HSE06@PBE run on CsAuBr2Cl (Cm) (remark: doubtful: the step to a band edge, which was taken from another method's bands, may not hold here) finished: computed E_g^dir = 0.697 eV
PBE+D3 run on CuPt-ordered In0.5Ga0.5Sb, under uniaxial strain of +2% in the [11-20] direction, other dimensions fixed (remark: doubtful: it includes the strain energy of another functional's geometry) finished: E(ε) − E(0) = -3.955 meV/atom
PET-OMAD-S+D3(BJ) (machine-learned potential) run on RbZn2AsSe (I-4m2) (remark: without LO-TO splitting) finished: highest phonon wavenumber at q = 0 (without LO–TO splitting) = 245 cm^-1
DFT-PBE run on NiSnV2O8 (C2/m) finished: largest single-site spin moment (m_max) = 1.538 μB
DFT-PBE run on rock-salt CdTe (Fm-3m), +0.5% biaxial strain in the (001) plane (remark: doubtful) finished: D(E_F) = 0.525 states/eV per atom
DFT-PBE run on Tm3Fe2Ge3 (Cmcm) finished: atomic volume = 18.7 Å3/atom
DFT-PBE run on Fe8Co5Ni3 (P2/m), +1.6% biaxial strain in the (001) plane finished: magnetic moment per atom = 2.04 μB/atom
DFT-HSE06 run on Na2ZrMoO6 (R3) finished: computed band gap = 3.31 eV
revTPSS run on rock-salt titanium carbide, 9 GPa finished: atomic volume = 9.8 Å3/atom; vs experiment: TiC (Fm-3m) at ambient pressure: volume = 10.13 Å³/atom (diffraction)
DFT-PBEsol run on Ti5NiBSi2 (Amm2) finished: mean density of states in a window of roughly ±0.2 eV centred on E_F = 0.940 states/eV per atom
DFT (LDA) run on NaLiHg2Te2 (P-3m1) finished: mean density of states in a window of roughly ±0.2 eV centred on E_F = 0.419 states/eV per atom
PBE+U run on AgFeNbO4 (P4122) finished: magnetic moment per atom = 0.00 μB/atom